{"formula": "demicheleite-(Br) (BiSBr)", "xc": "SevenNet-l3i5+D3(BJ) (machine-learned potential)", "atomic volume [Å³/atom]": 26.9, "experiment": "volume 26.00 Å³/atom (diffraction)"}
{"formula": "211 MAX phase Nb2AlC", "case": "at 12 GPa", "xc": "LDA", "atomic volume [Å³/atom]": 13.4}
{"formula": "L10 FePt", "sg": "P4/mmm, #123", "case": "ε_biax = -0.5% in the (001) plane", "xc": "SevenNet-0 (machine-learned potential)", "atomic volume [Å³/atom]": 14.0, "experiment": "unstrained FePt (P4/mmm): volume 13.80 Å³/atom (diffraction)"}
{"formula": "AgP2", "sg": "P2_1/c, #14", "case": "ε_biax = -1% in the (001) plane", "xc": "PBEsol", "atomic volume [Å³/atom]": 18.1, "experiment": "unstrained AgP2 (P21/c): volume 18.76 Å³/atom (diffraction)"}
{"formula": "RuCo3Si8", "sg": "Cmmm, #65", "xc": "GFN1-xTB (tight binding)", "atomic volume [Å³/atom]": 14.4}
{"formula": "tetragonal PbTiO3", "xc": "LDA", "atomic volume [Å³/atom]": 12.0, "experiment": "volume 12.67 Å³/atom (158 K, diffraction)"}
{"formula": "Sn3Si", "sg": "P-4m2", "xc": "r²SCAN", "atomic volume [Å³/atom]": 31.2}
{"formula": "TaWCo6", "sg": "P4/mmm, #123", "xc": "WC", "atomic volume [Å³/atom]": 11.4}
{"formula": "In2PAs", "sg": "P-4m2", "case": "+2% uniaxial strain along [100]", "xc": "PBE+D3(BJ)", "atomic volume [Å³/atom]": 27.3}
{"formula": "Ge6SSe2Te3", "sg": "C2/m, #12", "xc": "PET-OMat-S (machine-learned potential)", "atomic volume [Å³/atom]": 24.5}
{"formula": "ordered Mg0.75Cd0.25O", "sg": "Pm-3m, #221", "xc": "AM05", "atomic volume [Å³/atom]": 10.7}
{"formula": "NiCoZnSi", "sg": "F-43m, #216", "case": "at 6 GPa", "xc": "SCAN", "atomic volume [Å³/atom]": 10.8}
{"formula": "Cs2CuF4", "sg": "I4/mmm", "xc": "SevenNet-l3i5 (machine-learned potential)", "atomic volume [Å³/atom]": 19.8}
{"formula": "FeMn2Sn2", "sg": "Pnma, #62", "xc": "PBE", "atomic volume [Å³/atom]": 16.6}
{"formula": "TaMo2WAs6", "sg": "Cm", "case": "+1.5% uniaxial strain along [010]", "xc": "PBEsol", "atomic volume [Å³/atom]": 17.4}
{"formula": "Fe2CoPd2", "sg": "I4mm, #107", "xc": "PET-OMat-S (machine-learned potential)", "atomic volume [Å³/atom]": 13.3}
{"formula": "Mg2YPO2", "sg": "I4/mmm, #139", "xc": "SevenNet-l3i5 (machine-learned potential)", "atomic volume [Å³/atom]": 15.1}
{"formula": "PtCoB2", "sg": "Pmn2_1, #31", "xc": "PBE", "atomic volume [Å³/atom]": 9.6}
{"formula": "TaP", "sg": "Fm-3m, #225", "xc": "PBEsol", "atomic volume [Å³/atom]": 15.8}
{"formula": "SnGeSi2O8", "sg": "P1, #1", "case": "ε_biax = +1.5% in the (001) plane", "xc": "PBE", "atomic volume [Å³/atom]": 17.7}
{"formula": "low quartz (SiO2)", "case": "under uniaxial strain of +2% in the [11-20] direction", "xc": "PET-MAD-S 1.6 (machine-learned potential)", "atomic volume [Å³/atom]": 12.8, "experiment": "unstrained SiO2 (P3221): volume 12.54 Å³/atom (diffraction)"}
{"formula": "PbZnS2", "sg": "P-4m2, #115", "xc": "r²SCAN", "atomic volume [Å³/atom]": 26.4}
{"formula": "FeAlN2O8", "sg": "C2, #5", "xc": "SevenNet-l3i5 (machine-learned potential)", "atomic volume [Å³/atom]": 10.9}
{"formula": "wurtzite AlAs", "sg": "P63mc", "case": "-0.75% uniaxial strain along [1-100]", "xc": "CHGNet 0.3.0 (machine-learned potential)", "atomic volume [Å³/atom]": 23.5, "experiment": "unstrained AlAs (F-43m): volume 22.67 Å³/atom (diffraction)"}